First-principles data

[r²SCAN] KVS2O8 (space group C2/m): net moment = 0.17 μB per atom
[r²SCAN] Ta2VFe3 (space group R-3m), +4.5% biaxial strain in the (0001) plane (remark: doubtful): density of states within about 0.2 eV of the Fermi level = 0.806 states/eV per atom, spin polarisation near the Fermi level = 24.31 %, largest spin moment on one atom = 2.501 μB, energy relative to the unstrained cell = 58.30 meV/atom, mean in-plane stress, positive in tension = 13.57 GPa
[GGA-PBEsol] Mg3Be3Se5Te (space group P3m1): density = 3.864 g/cm³, mean distance to the nearest neighbour = 2.341 Å, lattice constant a = 3.949 Å, lattice constant c = 19.81 Å, mean distance from the Be site to its 4 nearest neighbours = 2.346 Å
[LDA] Sr2SI2 (space group R-3m): hole mass (harmonic mean over directions) = 0.538 m_e, shear modulus (Hill average) = 14.08 GPa, Young's modulus (Hill average) = 35.76 GPa, elastic constant C11 = 52.03 GPa, elastic constant C12 = 15.12 GPa
[r²SCAN] Cd2LaRh (space group Cmcm), +2% uniaxial strain along [010]: volume = 23.0 Å³ per atom
[r²SCAN] C14H18Br2At2N2 (space group P-1), +1.5% uniaxial strain along [100] (remark: doubtful): hole mass (harmonic mean over directions) = 3.650 m_e
[BEEF-vdW] VSn2 (space group P6222): energy of formation = 0.19 eV per atom
[r2SCAN+D3(BJ)] C30H36Br2N2O4 (space group P-1): lattice constant b = 8.250 Å, lattice constant c = 18.11 Å, density = 1.579 g/cm³, mean distance to the nearest neighbour = 1.168 Å, shortest distance from Br to its first shell of neighbours = 1.886 Å, longest distance from Br to its first shell of neighbours = 1.886 Å [experimental value: a = 4.681, b = 8.334, c = 18.206 Å (153 K, X-ray diffraction, on the paper's own axes)]
[GGA-PBEsol] Ti3Pt2Cu2Al (space group Pmm2): volume = 14.7 Å³ per atom
[GGA-PBEsol] ordered Hf0.5Ti1.5SiC3 (space group P3m1), +2.4% uniaxial strain along [11-20] (remark: doubtful): hole mass (harmonic mean over directions) = 3.102 m_e
[r²SCAN] Mn2Ga2Si (space group P-3m1), -2% biaxial strain in the (0001) plane (remark: doubtful): volume = 14.1 Å³ per atom
[mBEEF] Mo2Ni (space group I4/mcm), on the lattice of Nb2Ni: density of states within about 0.2 eV of the Fermi level = 1.046 states/eV per atom
[SOGGA11] Co3Cu2Ni (space group C2/m), on the lattice of Co3Cu2Al (remark: doubtful: the average over energy may be far from the value at the Fermi level itself, and can even change the other way): density of states within about 0.2 eV of the Fermi level = 1.161 states/eV per atom
[GGA-PBEsol] Co2AlSn2 (space group P-3m1), +1% biaxial strain in the (10-10) plane: volume = 15.9 Å³ per atom
[CAM-B3LYP] Na2ScPSe2S2 (space group P2/m): calculated smallest direct gap = 4.444 eV
[r²SCAN] Sc6Zn6SnPb2 (space group C2/m), at 3 GPa: volume = 19.0 Å³ per atom
[PET-OMAD-S (machine-learned potential)] SrO2 (space group I4/mmm), at 12 GPa: volume = 12.2 Å³ per atom [experimental value: SrO2 (I4/mmm) at ambient pressure: volume = 13.76 Å³/atom (diffraction)]
[GGA-PBEsol] ordered PbS0.2Te0.8 (space group Imm2) (remark: doubtful): hole mass (harmonic mean over directions) = 0.124 m_e
[HSE] monoclinic Ga2S3 (space group Cc), +3.6% biaxial strain in the (001) plane, other dimensions held: calculated smallest direct gap = 2.888 eV, energy relative to the unstrained cell = 8.315 meV/atom, mean in-plane stress, positive in tension = 1.804 GPa [experimental value: unstrained Ga2S3 (Cc): band gap = 3.2 eV]
[GGA-PBEsol] TaMoNiAl9 (space group R3), at 20 GPa: volume = 13.3 Å³ per atom
[GGA-PBEsol] CmO2 (space group Fm-3m): volume = 12.8 Å³ per atom
[BEEF-vdW] A15 V3Pd, +2.25% shear strain between [001] and [110]: density of states within about 0.2 eV of the Fermi level = 1.639 states/eV per atom
[MACE-MPA-0 (machine-learned potential)] MnPt14Sn (space group P4/mmm): energy of formation = -0.18 eV per atom
[SevenNet-l3i5 (machine-learned potential)] VSn (space group P6/mmm), -1% biaxial strain in the (10-10) plane: energy relative to the unstrained cell = 2.183 meV/atom, mean in-plane stress, positive in tension = -1.765 GPa